First-principles data

| compound | space group | case | functional | remark | result | expt. |
|---|---|---|---|---|---|---|
| F3 Li1 Sn1 | Cmc2$_1$ | - | HSE06+D3 | - | formation energy -2.6 eV/atom | - |
| HoNi4Cd | F-43m | - | r2SCAN meta-GGA | - | formation energy -0.3 eV/atom | - |
| Cs1 Sn2 Te6 Tl1 | P1 | - | r²SCAN+rVV10 | - | net magnetic moment 0.0 μB/atom | - |
| Ag1 P2 S6 Sb1 | P-31c | - | PBEsol, on the structure from r²SCAN+rVV10 | - | electronic permittivity in PBEsol 8.36 | - |
| Cd1 Cl2 Hg2 Se2 | I2$_1$2$_1$2$_1$ | - | DFT (PBE) | - | volume 30 Å³/atom | - |
| Lu2Mo3O12 | I41/a | - | r2SCAN meta-GGA | - | volume 13 Å³/atom | - |
| RbPbF3 | R3c | - | r2SCAN meta-GGA | - | formation energy -2.7 eV/atom | - |
| LiBe(CO3)F | R3 | - | HSE06 hybrid DFT | - | volume 12 Å³/atom | - |
| LiCuRuF6 | C2 | - | r²SCAN+rVV10 | - | density 4.86 g/cm³; energy above competing phases 27 meV/atom; cohesive energy 4.14 eV/atom | - |
| MgCl$_2$ (anhydrous magnesium chloride) | Pbcn | - | vdW-DF-cx | - | density 2.47 g/cm³; energy above competing phases 31 meV/atom | MgCl2 (rhombohedral, R-3m): density 2.32 g/cm³ |
| B2 Co3 Tm1 | P6/mmm | - | r2SCAN meta-GGA | 4f moments left out | largest atomic moment 0.58 μB; magnetisation 0.05 T; size of the spin polarisation at Fermi level 7 %; lead of parallel spins over the best other order -8 meV per magnetic atom | - |
| Li$_3$PS$_4$ (lithium tetrathiophosphate) | P-43m | - | r2SCAN meta-GGA | - | formation energy -1.1 eV/atom | - |
| Na$_2$Si$_3$O$_7$ (disodium trisilicate) | C2/c | compare: mixture | DFT (PBEsol) | - | band gap in PBEsol 4.85 eV | - |
| KPd4F4 | Cmmm | - | r2SCAN meta-GGA | - | density 6.66 g/cm³; energy above competing phases 281 meV/atom; cohesive energy 3.44 eV/atom; states at Fermi level 0.82 per eV per atom | - |
| Al1 K1 O4 Ti1 | P6$_3$ | - | r2SCAN meta-GGA | - | volume 16 Å³/atom | - |
| As1 O3 Sb1 | P2$_1$/c | - | r2SCAN meta-GGA | - | density 4.82 g/cm³; cohesive energy 4.14 eV/atom | - |
| As1 La2 Sb3 Y3 | P6$_3$/mcm | - | r2SCAN meta-GGA | - | calculated band gap 0.0 eV | - |
| F3 Li3 Ni1 O1 | P4/mmm | - | r²SCAN+U | - | net magnetic moment 0.0 μB/atom | - |
| NaTlZn2F6 | P4/mmm | - | HSE06 hybrid DFT | - | calculated least direct gap 5.54 eV | - |
| Au1 O2 Y1 | P6$_3$/mmc | - | DFT (PBE) | - | formation energy -2.2 eV/atom | - |
| F5 O2 Pb2 V1 | P-1 | - | DFT (PBE) | - | volume 15 Å³/atom | volume 14.36 Å³/atom (100 K, diffraction) |
| Co1 I4 Rb1 | P-1 | - | r²SCAN+U+rVV10 | - | formation energy -0.6 eV/atom | - |
| Na3 Pd6 Tl2 | Pmm2 | - | r2SCAN meta-GGA | - | formation energy -0.1 eV/atom | - |
| Cl3 Er2 | C2/m | - | HSE06 hybrid DFT | 4f levels left out | calculated band gap 1.3 eV | - |
| Cu1 Nb1 Os2 Ti4 | P4/mmm | - | DFT-LDA | - | density 10.44 g/cm³; states at Fermi level 0.86 per eV per atom | - |
| Cr1 Li2 O2 | Immm | - | r2SCAN meta-GGA | - | volume 10 Å³/atom | - |
| Fe2 Ge3 Ni1 Ti3 | Amm2 | - | r2SCAN meta-GGA | - | density 7.01 g/cm³; energy above competing phases 32 meV/atom; cohesive energy 4.97 eV/atom; states at Fermi level 0.51 per eV per atom | - |
| CsLiMn2As2 | P4mm | - | HSE06 hybrid DFT | - | volume 27 Å³/atom | - |
| Mg2 P2 Pb1 | P-3m1 | - | HSE06 hybrid DFT | - | calculated band gap 0.9 eV | - |
| Ir5 Mn1 Sn1 Zn3 | R3m | - | r2SCAN meta-GGA | - | density 15.48 g/cm³; cohesive energy 4.91 eV/atom; states at Fermi level 0.35 per eV per atom | - |
| Li$_4$SnS$_4$ (lithium orthothiostannate) | I-4 | compare: structure | LDA against the same structure | - | energy in LDA above the lower structure in its try's report 52 meV per atom | - |
| Be$_2$(BO$_3$)F·H$_2$O | P1 | - | DD-r²SCANH | - | excess of the least direct gap over the band gap by DD-r2SCANH 0.00 eV | - |